Task: estimate the SCAN result for a neutral Sn vacancy in SnSi2O6 [C2] (36-atom cell).
Answer: theoretical widest DOS gap near the Fermi level EF 1.863 eV and theoretical energy separation between the highest filled and lowest empty states 1.607 eV

Q: What does HSE06 give for the (001) surface of galena (PbS) [Fm-3m] (11.8 Å film)?
A: The theoretical electronic band gap is 1.7 eV.
When bulk PbS (Fm-3m) is measured, the band gap is 0.4 eV (298 K).

Q: What does r²SCAN give for Al2MnO4 spinel [No. 227]?
A: The largest on-site spin moment is 3.944 μ_B.
Experiment gives it an ordered moment of 3.91 μB (cubic, for Mn, 4.2 K).

Task: estimate the GGA-PBEsol result for the neutral Li interstitial (Li_i) in cubic TiSrO3 [No. 221] (40 atoms per supercell).
Answer: max. displacement of host atoms 0.336 Å

Task: estimate the GGA-PBEsol result for a CsCl-type RbBr(110) slab (d_slab = 8.6 Å).
Answer: surface energy per unit area 0.2 J m-2

Q: What does r²SCAN give for the neutral H interstitial (H_i) in layered CoLiO2 [No. 166] (in-plane strain: +2% biaxial, plane: (0001), cell size: 28 atoms, μi = μi(pure element)) (remark: doubtful: it includes the strain energy of another functional's geometry)?
A: The energy of formation is 1.6 eV.

Task: estimate the PW91 result for the (010) surface of MgCdZn2O4 (magnesium cadmium zinc oxide) [No. 38] (d_slab = 12.0 Å).
Answer: E_vac − EF 5.5 eV

Task: estimate the GGA-PBEsol result for NaSbTeSe [No. 10] (remark: doubtful).
Answer: harmonic average of the effective mass of holes over crystal directions 0.539 mₑ

Q: What does MACE-MPA-0 (machine-learned potential) give for CaCu5-type Pt5Sr?
A: The V/N is 19 A^3/atom.
As measured, Pt5Sr (P6/mmm) has a volume of 18.35 Å³/atom (diffraction).

Task: estimate the GGA-PBEsol result for NiPdGeSi [No. 31].
Answer: unit-cell parameter a 3.414 Å, unit-cell edge length b 5.486 Å and c-axis length 5.934 Å

Q: What does r²SCAN give for NbSiC2 [R3m]?
A: The average DOS within approximately ±0.2 eV of the Fermi level is 0.444 states/eV per atom and the ⟨vF⟩ is 3.362 10⁵ m/s.

Q: What does r2SCAN+D4 give for a two-dimensional structure of SrCaCd2Br8 (strontium calcium cadmium bromide)?
A: The theoretical electronic band gap is 3.8 eV.

Task: estimate the LDA result for dhcp Al [No. 194].
Answer: average DOS within approximately ±0.4 eV of the Fermi level 0.409 states/eV per atom

Task: estimate the LDA result for a neutral missing La atom (v_La) (site 2 of 3) in La-Y compound LaY [No. 160] (24 atoms per supercell).
Answer: average DOS within approximately ±0.4 eV of the Fermi level 1.548 states/eV per atom

Q: What does GGA-PBE give for a two-dimensional structure of CdTiCl6 (cadmium titanium chloride)?
A: The E_vac − E_VBM is 7.7 eV.

Q: What does rev-vdW-DF2 give for Tl2SeS [No. 46]?
A: The formation enthalpy is -0.3 eV atom⁻¹.

Task: estimate the rSCAN result for a two-dimensional structure of SrBi2O4 (strontium bismuth oxide).
Answer: theoretical electronic band gap 3.2 eV

Q: What does PBE+D3(BJ) give for a two-dimensional structure of CdI2-type PtSe2 (4 monolayers)?
A: The mean nearest-neighbor separation is 2.522 Å, the thickness between the outermost atoms is 17.22 Å and the mean interlayer spacing ⟨d⟩ is 4.873 Å.

Q: What does SevenNet-0 (machine-learned potential) give for Al3GaO6 [R3]?
A: The V/N is 9 A^3/atom.

Q: What does LDA give for the (11-20) surface of HfWN2 (hafnium tungsten nitride) [No. 187] (d_slab = 8.8 Å)?
A: The E_vac − EF is 4.4 eV.

Task: estimate the GGA-PBE result for the (001) surface of ZrGeO4 [I41/a] (10.7 Å film).
Answer: mean nearest-neighbor separation 1.857 Å, film thickness measured between the outermost atomic centers 9.824 Å and minimum atomic pair distance r_min 1.804 Å

Task: estimate the vdW-DF-cx result for the (10-11) surface of TiO2 [P3221] (7.8 Å film) (remark: doubtful: it includes the strain energy of another functional's geometry).
Answer: surface energy per unit area 0.3 J m-2
In experiments on TiO2 (rutile, P42/mnm), the mean surface energy is 2.2 J/m² (surface enthalpy).

Task: estimate the BLYP result for a two-dimensional structure of TaS2 (tantalum sulfide) (remark: doubtful).
Answer: average DOS within approximately ±0.4 eV of the Fermi level 0.658 states/eV per atom

Task: estimate the GGA-PBE result for the (11-20) surface of Ta2W2CN3 [P3m1] (7.3 Å film).
Answer: average DOS within approximately ±0.2 eV of the Fermi level 0.438 states/eV per atom